Computed values

LaSeH [No. 187] by HSE06 -> heat of formation -1.72 eV atom⁻¹
HfSbTe₄ [No. 5] by r²SCAN+D3(BJ) -> density of states within about 0.4 eV of the Fermi energy 0.453 states/eV per atom, energy relative to the C2/m ordering with 67% unlike pairs 3.655 meV per atom
Pt4Co2PdNi [Amm2] by PBEsol -> cell volume per atom 13.5 Å³/atom
BiYLa₂Te₂ [No. 44], +1.2% uniaxial strain along [001] by HSE06 -> cell volume per atom 33.1 Å³/atom
Pt₄Rb₂SeS₅ [No. 8] by GW (G0W0@HSE06) -> calculated E_g 2.47 eV
Pt₃La₂Mg₂ [No. 166] by OFR2 (remark: doubtful: it includes the strain energy of another functional's geometry) -> heat of formation -0.86 eV atom⁻¹
ZnNi₂Y [No. 51] by LDA (remark: doubtful: it includes the strain energy of another functional's geometry) -> heat of formation -0.42 eV atom⁻¹
Zn₃MgSe₂Te₂ [No. 35] by TPSS -> calculated E_g 1.29 eV
Al₆NbTi [No. 67], at 8 GPa by LAK -> density of states within about 0.4 eV of the Fermi energy 0.267 states/eV per atom
ScGaO₃ [No. 160] by LAK -> directionally averaged hole effective mass (harmonic mean) 0.747 m0
HfSn₂S₆, 2D form by rSCAN -> electron affinity χ 5.64 eV
AlWO₄ [No. 65] by PET-MAD-S 1.6 (machine-learned potential) -> cell volume per atom 9.9 Å³/atom [measured: AlWO4 (C2/m): volume = 9.78 Å³/atom (diffraction)]